First-principles data

MgNi2Al (P4/mmm)
functional: PBEsol
V/N: 12.7 Å^3/atom

BaPbSn2F8 (Imm2)
functional: r²SCAN
V/N: 18.4 Å^3/atom

VIr (P21/m)
functional: PET-OMAD-S (machine-learned potential)
remark: doubtful
V/N: 13.4 Å^3/atom
experiment: VIr (P4/mmm): volume 13.79 Å³/atom (diffraction)

AgSb3 (R-3m)
functional: r²SCAN
V/N: 26.3 Å^3/atom

NiSn (P63/mmc), +0.75% strain applied along the [0001] axis
functional: OFR2
V/N: 16.8 Å^3/atom
experiment: unstrained NiSn (P63/mmc): volume 18.18 Å³/atom (diffraction)

MgCuAl (Imma), under 5 GPa pressure
functional: optB88-vdW
V/N: 15.0 Å^3/atom

ordered AgGe0.5Si0.5S2 (Fmm2)
functional: SevenNet-l3i5 (machine-learned potential)
V/N: 22.3 Å^3/atom

HfNb2Al (P4/mmm)
functional: optB88-vdW
V/N: 18.5 Å^3/atom

cubic ReO3 (Pm-3m), +1.5% uniaxial strain along [111]
functional: WC
V/N: 13.4 Å^3/atom
experiment: unstrained ReO3 (Pm-3m): volume 13.02 Å³/atom (diffraction)

MoVS2Se2 (P3m1), under 3 GPa pressure
functional: rVV10
V/N: 18.6 Å^3/atom

molybdenum triboride (MoB3) (C2/m)
functional: PBEsol
V/N: 8.4 Å^3/atom

MgNa2SnTe4 (I-4)
functional: HISS+SOC
remark: doubtful: it relaxed to a cell whose proportions differ from the given one's by over 8%
V/N: 37.6 Å^3/atom

ordered Ba0.25Ca0.75Te (P4/mmm)
functional: r²SCAN
V/N: 35.8 Å^3/atom

Sc2AuAg3 (P4mm)
functional: r²SCAN
V/N: 18.5 Å^3/atom

ordered Ta0.5Nb0.5MoP2 (Pmm2)
functional: PBEsol
V/N: 14.8 Å^3/atom

PdTeO4 (C2/c)
functional: PBEsol
V/N: 16.2 Å^3/atom